Compound; Space group; System; Method; Remark; Result; experimental value
La₂RuInO₆; No. 225; -; LDA; -; "crystal density 7.727 g/cm3; mean nearest-neighbour distance 2.131 Å; unit-cell parameter a 7.973 Å; mean bond length between the In site and its 6 nearest neighbours 2.039 Å"; -
Li₂SbNbS₆; No. 148; -; GGA-PBEsol; -; formation energy -0.65 eV atom⁻¹; -
YP; No. 225; -; optB86b-vdW; doubtful: it includes the strain energy of another functional's geometry; formation energy -1.73 eV atom⁻¹; formation enthalpy -73.7 kcal/mol (NaCl type)
GaP; No. 186; on the lattice of GaAs; r²SCAN; -; calculated direct gap E_g,dir 1.395 eV; GaP (P63mc): band gap 2.19 eV (nanostructure, film, 10 K, photoluminescence excitation)
ScNb₂VB₄; No. 1; -; revPBE; doubtful: it includes the strain energy of another functional's geometry; total energy with respect to the Amm2-ordered phase -17.28 meV/atom; -
InNbC₂; No. 186; -; vdW-DF-C09; doubtful; electron effective mass m* 0.62 m_0; -
Mg₂CdHg₃O₆; No. 146; -; GGA-PBEsol; -; formation energy -1.14 eV atom⁻¹; -
Mg₂GeO₂S₂; No. 8; -; GGA-PBEsol; -; electron effective mass m* 0.29 m_0; -